Calculated properties

[hybrid DFT (HSE06)] columbite TiO₂: theoretical smallest valence-to-conduction band gap at the same k-point = 4.177 eV [experiment: TiO2 (anatase, I41/amd): smallest direct gap = 3.5 eV]
[PET-OMAD-S (machine-learned potential)] tetragonal WSi2 (I4/mmm), -1.2% uniaxial strain along [110]: volume per atom = 13 Å³ per atom [experiment: unstrained WSi2 (I4/mmm): volume = 13.48 Å³/atom (diffraction)]
[PET-OMat-S (machine-learned potential)] PdSb (P63/mmc), started as wurtzite: total energy with respect to the P63/mmc structure = 230.2 meV/atom
[PW91] rhombohedral NbRu (R3̄m) (remark: doubtful: it includes the strain energy of another functional's geometry): energy relative to the CsCl-type phase = 219.5 meV/atom
[DFT (LDA)] orthorhombic WSnSi (Cmcm), in the WGeSi lattice: average nearest-neighbor distance ⟨d_NN⟩ = 2.605 Å, mean distance d_avg of the 10 nearest atoms from the Sn site = 2.659 Å
[revTPSS] Al7P3As2Sb2 (R3m): effective mass of electrons = 0.33 mₑ
[r²SCAN+D3(BJ)] ordered GaSe₀.₅S₀.₅, sheet: ΔE_f = -0.7 eV/atom
[DFT-PBEsol] orthorhombic W₂MoSi₆ (C222), P = 2.5 GPa: lowest zone-centre optic mode frequency (negative when imaginary) = 157.8 1/cm
[AM05] tetragonal AlNbO₄ (P4̄m2): ΔE_f = -2.6 eV/atom
[PET-OMat-S (machine-learned potential)] monoclinic NiAl₂ (C2/m), (001) in-plane biaxial strain of -0.75%: strain energy E_s = 0.872 meV/atom, mean biaxial stress (tension positive) = -1.407 GPa
[vdW-DF-C09] ZrN (P63/mmc): volume per atom = 12 Å³ per atom [experiment: ZrN (Fm-3m): volume = 11.99 Å³/atom (diffraction)]
[DFT-PBEsol] cubic TiPd₂Hg (Fm3̄m), in the TiPd₂Zn lattice: lowest zone-centre optic mode frequency (negative when imaginary) = 157.4 1/cm
[DFT-PBE] WTiO4 (Cmmm): unit-cell edge length a = 6.685 Å, b-axis lattice constant = 6.925 Å, lattice parameter c = 2.875 Å, density = 7.378 g/cm³, average nearest-neighbor distance ⟨d_NN⟩ = 1.991 Å
[DFT-PBEsol] Cs3RbClI3 (R-3m), +2% biaxial strain in the (10-10) plane: lattice parameter c = 7.842 Å, density = 4.303 g/cm³, average nearest-neighbor distance ⟨d_NN⟩ = 3.748 Å, minimum first-shell distance around Cl = 3.748 Å, longest Cl bond length in the first coordination shell = 3.921 Å, strain along the (101̄0) plane normal = -1.273 %
[PBEsol+D3(BJ)] trigonal Se (P3₁21), (0001) in-plane biaxial strain of +1.5%: theoretical electronic band gap = 0.3 eV [experiment: unstrained Se (hexagonal selenium, P3121): band gap = 1.8 eV (quoted experimental value)]
[HSE06@PBE] tetragonal ordered W₀.₅Mo₀.₅O₃ (P4mm), under biaxial strain of -2.4% in the (001) plane, other dimensions fixed: theoretical smallest valence-to-conduction band gap at the same k-point = 1.820 eV